RuSb [Pnma, #62] (+0.8% biaxial strain in the (010) plane) was studied in CHGNet 0.3.0 (machine-learned potential) (remark: doubtful: it relaxed to a cell whose proportions differ from the given one's by over 8%), where its volume equals 19 Å³ per atom. Measurements on unstrained RuSb (Pnma) find a volume of 18.15 Å³/atom (diffraction).
Within DFT (r2SCAN), SnAg2SrS3Se [P1, #1] is found to have a volume of 25 Å³ per atom.
Within hybrid DFT (HSE06), Zn2MgCaSe4 [Imm2, #44] is found to have a volume of 28 Å³ per atom.
Within SevenNet-0 (machine-learned potential), IrY3O [R-3c, #167] is found to have a volume of 20 Å³ per atom.
Within PBEsol+D3(BJ)-ATM, UCuGa [P63/mmc] is found to have a volume of 16 Å³ per atom.
BaAs2O4 [R-3m, #166] was studied in MACE-MPA-0+D3(BJ) (machine-learned potential), where its volume equals 17 Å³ per atom.
Mg3HfTi2Ag6 [Cmmm] was studied in MACE-MPA-0 (machine-learned potential), where its volume equals 18 Å³ per atom.
GaAl4As2Sb3 [I-4m2] (-1.5% biaxial strain in the (001) plane) was studied in r²SCAN+D4, where its volume equals 26 Å³ per atom.
VMo2C2 [R-3m] was studied in hybrid DFT (HSE06), where its volume equals 11 Å³ per atom.
Within r²SCAN+D4, C4H9Sb7 [P21/m] (remark: doubtful: the cells may differ in a second way, such as a distortion that only some of them made, so their differences needn't come from the stated change) is found to have a volume of 19 Å³ per atom.
Within DFT (PBEsol), Pt4Rb2SeS5 [Cm, #8] is found to have a volume of 24 Å³ per atom.
Within DFT (PBEsol), HgZn3Pb2Te6 [C2/m, #12] is found to have a volume of 27 Å³ per atom.
Within MACE-MPA-0 (machine-learned potential), RhCo2Ni2Al5 [P4/mmm] is found to have a volume of 12 Å³ per atom.
Within r²SCAN+rVV10, FeIrPtGa [F-43m] is found to have a volume of 14 Å³ per atom.
C9H7As3 [P-1, #2] was studied in HSE06+D3(BJ), where its volume equals 14 Å³ per atom.
Within vdW-DF2, C22H12Te4 [P-1] (remark: doubtful: it relaxed to a cell whose proportions differ from the given one's by over 8%) is found to have a volume of 14 Å³ per atom.